Simulation summary

Q: What does SCAN give for Al₂CS (P3m1, trigonal) (remark: doubtful: it includes the strain energy of another functional's geometry)?
A: The enthalpy of formation is -0.62 eV/atom.

Task: estimate the PBE+U result for Li2Mn3SbO8 (P31c).
Answer: enthalpy of formation -2.12 eV/atom

Task: estimate the r2SCAN result for BiHgO₂ (P4mm, tetragonal) (remark: doubtful: it includes the strain energy of another functional's geometry).
Answer: enthalpy of formation -0.59 eV/atom

Q: What does PET-OMAD-S (machine-learned potential) give for Li₃NaH₈N₄ (I4̄, tetragonal)?
A: The enthalpy of formation is -0.54 eV/atom.

Task: estimate the PBE+D3 result for SnO₂ (P6₂22, hexagonal) (remark: doubtful: it includes the strain energy of another functional's geometry).
Answer: enthalpy of formation -1.27 eV/atom
Experiment gives SnO2 (rutile, P42/mnm) a formation enthalpy of -138.8 kcal/mol.

Task: estimate the r2SCAN result for Al₃NSb₂ (P3m1, trigonal).
Answer: enthalpy of formation -0.08 eV/atom

Q: What does PBEsol give for PtSi (Fm3̄m, cubic)?
A: The enthalpy of formation is -0.36 eV/atom.
In the lab, PtSi (Pnma) shows a formation enthalpy of -120 kJ/mol, or -0.62 eV/atom (298.15 K).

Task: estimate the PBE result for B₃NP₂ (P3m1, trigonal).
Answer: enthalpy of formation -0.23 eV/atom

Task: estimate the LDA result for Ni₂NH (P4̄m2, tetragonal).
Answer: enthalpy of formation -0.07 eV/atom

Q: What does LDA give for InCoAgPd₃ (P3m1, trigonal)?
A: The enthalpy of formation is -0.08 eV/atom.

Task: estimate the rSCAN result for rutile GeO2 (P42/mnm) (remark: doubtful: it includes the strain energy of another functional's geometry).
Answer: enthalpy of formation -1.83 eV/atom
Experiment gives GeO2 (P42/mnm) a formation enthalpy of -580.1 kJ/mol (298.15 K).

Q: What does r²SCAN+D3(BJ) give for ordered GaTe₀.₅Se₀.₅ (P6₃mc, hexagonal)?
A: The enthalpy of formation is -0.52 eV/atom.